Simulation summary

formula & space group & system & theory & remark & result & observed \\
\hline
fluorite-type tin dioxide & - & - & hybrid DFT (HSE06) & - & computed Eg 1.82 eV & SnO2 (P42/mnm): band gap = 3.6 eV (300 K, optical) \\
CoCu5 & P4/mmm & +2.25% uniaxial strain along [001], other dimensions held & DFT (r2SCAN) & - & minimum optical phonon frequency ω_min at the Γ point (imaginary modes negative) 82.00 cm^-1 & - \\
YAgAs & P-6m2 & - & DFT (PBEsol) & - & minimum optical phonon frequency ω_min at the Γ point (imaginary modes negative) 32.68 cm^-1 & - \\
Al4GeAs2Se & I-42m & - & DFT (r2SCAN) & - & computed Eg 1.57 eV & - \\
La2Ge2Se & R-3m & pressure: 8 GPa & DFT (r2SCAN) & - & ΔV/V -9.328 % & - \\
Ti3Fe & Immm & - & DFT (r2SCAN) & - & E_f -0.08 eV per atom & - \\
Na2Ca2AsP & P-4m2 & - & r2SCAN+D3(BJ) & - & cell volume per atom 26.1 A^3/atom & - \\
SrZn2MgGa & I4mm & - & r2SCAN+SOC & doubtful: it includes the strain energy of another functional's geometry & E_f -0.22 eV per atom & - \\
rhombohedral antimony & R-3m & +1% biaxial (11-20) strain at constant perpendicular cell length & DFT (PBEsol) & without LO-TO splitting & top zone-centre optical mode 141 cm^-1 & unstrained Sb (rhombohedral beta-antimony, R-3m): highest zone-centre phonon = 150.1 cm⁻¹ (Raman microscopy) \\
moncheite (platinum ditelluride) & - & sheared by +1.5% between the [1-100] and [11-20] axes & hybrid DFT (HSE06) & without LO-TO splitting & top zone-centre optical mode 178 cm^-1 & - \\
ordered PbGe0.25Sn0.75 & P2 & - & hybrid DFT (HSE06) & - & E_f 0.18 eV per atom & - \\
CsHI2 & I4/mcm & - & DFT (r2SCAN) & - & εs 7.9 & - \\
Sr2ZnSe2F2 & P-4m2 & at the lattice parameters of Sr2ZnTe2F2 & hybrid DFT (HSE06) & - & computed Eg 2.37 eV & - \\
BaFeSeO6 & P312 & at the lattice parameters of BaFeTeO6 & hybrid DFT (HSE06) & doubtful & computed Eg 2.38 eV & - \\
Rb4GaBr5 & I4 & - & hybrid DFT (HSE06) & - & computed Eg 4.52 eV & - \\
MnAu2 & I4/mmm & - & DFT (r2SCAN) & without LO-TO splitting & top zone-centre optical mode 177 cm^-1 & - \\
NbCo2Cu & Fm-3m & -1.5% biaxial strain in the (001) plane & PET-OMAD-S (machine-learned potential) & - & ΔE vs. the undeformed cell -0.982 meV atom⁻¹; average of the two in-plane principal stresses (tension taken as positive) 1.078 GPa & - \\
In4AlAs4Sb & R3m & - & HSEsol & - & cell volume per atom 27.7 A^3/atom & - \\
MgYAgCu & F-43m & - & DFT (LDA) & - & E_f -0.25 eV per atom & - \\
pentacopper silicide & R32 & - & r2SCAN+SOC & - & mean density of states in a window of roughly ±0.2 eV centred on EF 0.274 states/eV per atom & - \\
Rb2CdF6 & Fm-3m & - & DFT (r2SCAN) & without LO-TO splitting & top zone-centre optical mode 472 cm^-1 & - \\
BaZnGa & C2/m & - & PET-OMat-S (machine-learned potential) & without LO-TO splitting & top zone-centre optical mode 154 cm^-1 & - \\
Cs2ThBr3Cl2I & Fmm2 & - & MACE-MPA-0 (machine-learned potential) & doubtful: the cell and its end members may not have kept one structure & Cs2ThBr5I–Cs2ThCl5I mixing energy (I4mm endmembers as reference) -0.479 meV atom⁻¹ & - \\
Lu2NiZn & Amm2 & - & hybrid DFT (HSE06) & - & cell volume per atom 20.6 A^3/atom & - \\